DFT results

At the GGA-PBEsol level, Ti2Ru3Al in #123 (+2.4% biaxial strain in the (001) plane) shows a computed energy gap of 0.0 eV. At the PBE0@PBE level, LiSrAs in P-6m2 (on the lattice of LiBaAs) shows a computed energy gap of 1.6 eV. At the HSE06 hybrid DFT level, Ga3AlN3Sb in #8 (+2.4% biaxial strain in the (001) plane, other dimensions held) (remark: doubtful) shows a computed energy gap of 0.3 eV. According to HSE06 hybrid DFT, ordered BaS0.25Se0.75 in #65 (+1.2% biaxial strain in the (100) plane) has a computed energy gap of 2.9 eV. According to HSE06 hybrid DFT, BaYLi2 in #123 has a computed energy gap of 0.0 eV. At the LDA (VWN) level, CaHfO3 in R-3 shows a computed energy gap of 4.9 eV. According to r2SCAN0, ordered Hg0.5Zn0.5S0.5Te0.5 in #160 has a computed energy gap of 0.6 eV. According to HSE06 hybrid DFT, Al6As5Sb in #156 has a computed energy gap of 1.3 eV. According to HSE12, Ir2In2B in #71 (at 1.5 GPa) has a computed energy gap of 0.0 eV. According to AM05, Ta2SiP in #99 has a computed energy gap of 0.0 eV. According to DFT-LDA, La2Zr2O5Te2 in I4/mmm (at 12 GPa) has a computed energy gap of 0.4 eV. According to DFT-LDA, Cs2SnPbSb2 in #6 has a computed energy gap of 0.4 eV. Measurements on unstrained SiO2 (amorphous) find a band gap of 8.8 eV (photoconductivity threshold taken as the gap). According to HISS, moganite (silica) (+1.5% biaxial strain in the (010) plane, other dimensions held) has a computed energy gap of 8.8 eV. According to HSE06 hybrid DFT, Sn3Ge3Se2Te4 in #8 (at 4.5 GPa) has a computed energy gap of 0.3 eV. At the HSE06+D3 level, Zr3S2Se4 in #146 (+2% uniaxial strain along [0001], other dimensions held) shows a computed energy gap of 1.2 eV. In experiments on GaAl2N3 (alloy, P63mc), the band gap is 4.87 eV (film, optical transmittance and reflectance). According to HSE06 hybrid DFT, GaAl2N3 in #186 has a computed energy gap of 4.6 eV. At the HSE06 hybrid DFT level, MgAc2O4 in #139 shows a computed energy gap of 3.9 eV. According to HSE06 hybrid DFT, InVO4 in Cmcm has a computed energy gap of 4.7 eV. At the DD-RSH-CAM level, Ba2HfZrO6 in P4/mmm (-0.8% biaxial strain in the (001) plane) shows a computed energy gap of 5.9 eV. At the ωB97X level, NBrCl in #2 (+1.6% biaxial strain in the (100) plane) shows a computed energy gap of 8.2 eV. According to mBEEF, KBC in #187 has a computed energy gap of 0.5 eV. At the r2SCAN+D3(BJ) level, CsRbCdZrO4 in #82 shows a computed energy gap of 3.4 eV. According to DD-r2SCANH, ordered K0.25Rb0.75BrF in #38 has a computed energy gap of 5.4 eV. At the PBEsol+SOC level, Bi3AlO in #221 shows a computed energy gap of 0.0 eV.